evGW@r²SCAN predicts that PtSi₂O₄ [P2₁/c, No. 14] has a theoretical band gap E_g of 3.01 eV.
HSE06 gives MgZrZn [P4/nmm, No. 129] (+3% shear deformation between [100] and [001]) a theoretical band gap E_g of 0.00 eV.
When unstrained LaF3 (P-3c1) is measured, the band gap is 9.7 eV. QSGW predicts that LaF₃ (lanthanum trifluoride) [P6₃/mmc, No. 194] (uniaxial strain ε = -1% along [0001]) has a theoretical band gap E_g of 12.79 eV.
LDA gives Cu₃Ga₃SiSe₈ [P4̄, No. 81] a theoretical band gap E_g of 0.71 eV.
SG4 gives U₄B₃C₅ [Pmm2, No. 25] a theoretical band gap E_g of 0.00 eV.
HSE06@PBE predicts that HgZn5Te6 [P3m1] has a theoretical band gap E_g of 1.22 eV.
r2SCAN gives Ti₃TaC₂N₂ [R3̄m, No. 166] ((101̄0) in-plane biaxial strain of +2.25%, no out-of-plane cell relaxation) a theoretical band gap E_g of 0.00 eV.
HSE06 gives CaMn2O5 [Pmmn] (remark: not the ground state) a theoretical band gap E_g of 1.40 eV.
r2SCAN gives Sr₈AuN₄ [R3̄m, No. 166] (+1.2% shear deformation between [112̄0] and [0001]) a theoretical band gap E_g of 0.00 eV.
r²SCAN+D3(BJ) predicts that C5H4N2O2 [P21/m] (-3% uniaxial strain along [010], other dimensions held) has a theoretical band gap E_g of 3.09 eV.
PBEsol+SOC gives Heusler NbCo₂Al (at 2 gigapascals) a theoretical band gap E_g of 0.00 eV.
HSE06 predicts that Cd₂ZnS₂Te [P3m1, No. 156] (uniaxial strain ε = +1.5% along [11̄00]) has a theoretical band gap E_g of 0.51 eV.
When SnS2 (4-layer polytype, P63mc) at ambient pressure is measured, the band gap is 2.22 eV (optical absorption). LDA gives 4H-SnS2 [P63mc] (at 8 GPa) a theoretical band gap E_g of 0.28 eV.
HSE06@PBE gives AlSr₂NbO₆ [P4/mmm, No. 123] (P4/mmm ordering, 67% unlike pairs) a theoretical band gap E_g of 4.14 eV.
MS1 predicts that ordered Cd₀.₆₂₅Hg₀.₃₇₅S [P3m1, No. 156] has a theoretical band gap E_g of 0.58 eV.
LDA gives C₅H₈NO₃PSe [P2₁/c, No. 14] a theoretical band gap E_g of 1.97 eV.
In experiments on unstrained Cu2ZnSiSe4 (wurtz-stannite, Pmn21), the band gap is 2.2 eV (300 K, indirect). r²SCANh gives Cu2ZnSiSe4 [Pmn21] (+2% biaxial strain in the (010) plane) a theoretical band gap E_g of 1.46 eV.
HSE06 gives KAlSeS [C2, No. 5] a theoretical band gap E_g of 4.03 eV.
HSE06 predicts that ZrTa₃Pt₂Ge₄ [P1̄, No. 2] has a theoretical band gap E_g of 0.00 eV.
HSE06 predicts that CdV₂O₆ (cadmium metavanadate) [P3̄1m, No. 162] has a theoretical band gap E_g of 2.72 eV.
Experimentally, unstrained Al2Cu (Al2Cu type, I4/mcm) has a band gap of 0 eV (a metal, no gap). PBEsol gives theta-Al₂Cu [I4/mcm, No. 140] (uniaxial strain ε = -2.25% along [100]) a theoretical band gap E_g of 0.00 eV.
PBEsol predicts that Mo₃GeSi₅ [I4mm, No. 107] has a theoretical band gap E_g of 0.00 eV.
PBEsol+DMFT gives MnFe₂Al₃ [Cmmm, No. 65] a theoretical band gap E_g of 0.00 eV.
LDA gives ordered Ba₀.₃₇₅Sr₀.₆₂₅TiO₃ [P4/mmm, No. 123] ((110) in-plane biaxial strain of +3%, no out-of-plane cell relaxation) a theoretical band gap E_g of 1.83 eV.
HSE06 gives Mo2SSeTe2 [P3m1] a theoretical band gap E_g of 0.40 eV.
HISS+SOC gives Ag2CdSnSTe3 [Cc] a theoretical band gap E_g of 0.82 eV.
r2SCAN gives Au₃AgIn₃Sn₂ [C222₁, No. 20] a theoretical band gap E_g of 0.00 eV.
LDA predicts that Co₂Ni [P3̄m1, No. 164] (same cell size and shape as Co₂Pt) has a theoretical band gap E_g of 0.00 eV.
WC gives LiLa₂AgO₂S₂ [P4̄m2, No. 115] a theoretical band gap E_g of 2.14 eV.
PBEsol gives UCuP₂ [P4/nmm, No. 129] a theoretical band gap E_g of 0.00 eV.
HSE06 predicts that HgCd₂SnS₄ [Cmmm, No. 65] (same cell size and shape as HgPb₂SnS₄) has a theoretical band gap E_g of 0.00 eV.
PBEsol+D3 gives ordered Ga₀.₈₇₅Al₀.₁₂₅Se₀.₆₂₅S₀.₃₇₅ [P3m1, No. 156] (+2.25% shear deformation between [11̄00] and [112̄0]) a theoretical band gap E_g of 1.23 eV.